{"compound": "TiSi (titanium monosilicide)", "space_group": "Cmmm", "system": "(010) in-plane biaxial strain of -0.8%", "method": "DFT (r2SCAN)", "volume [Å³/atom]": 14.3}
{"compound": "Mg3ZnS2Se2", "space_group": "I4/mmm", "method": "PET-OMAD-S (machine-learned potential)", "volume [Å³/atom]": 18.4}
{"compound": "BaSrHf2O6", "space_group": "Fm-3m", "system": "(001) in-plane biaxial strain of -2.4%", "method": "HSE06@PBE", "theoretical band gap [eV]": 5.41}
{"compound": "ScNiZn2", "space_group": "Fm-3m", "method": "DFT-PBEsol", "density of states within about 0.2 eV of the Fermi level [states/eV per atom]": 0.466, "mean Fermi velocity [10⁵ m/s]": 5.057, "shear modulus (Hill average) [GPa]": 27.83, "Young's modulus (Hill average) [GPa]": 77.35, "elastic constant C11 [GPa]": 124.0, "elastic constant C12 [GPa]": 113.4}
{"compound": "Cu4S3Se", "space_group": "P3m1", "method": "MACE-MPA-0 (machine-learned potential)", "formation energy [eV/atom]": -0.18}
{"compound": "ThNi2Si2", "space_group": "I4/mmm", "method": "DFT (r2SCAN)", "volume [Å³/atom]": 15.8, "observed": "volume = 15.87 Å³/atom (diffraction)"}
{"compound": "MgCd2ZnSe4", "space_group": "Amm2", "method": "PET-OMat-S (machine-learned potential)", "volume [Å³/atom]": 27.5}
{"compound": "half-Heusler ScNiBi", "method": "DFT (r2SCAN)", "lowest optical phonon at the zone centre (negative if imaginary) [cm⁻¹]": 177.3}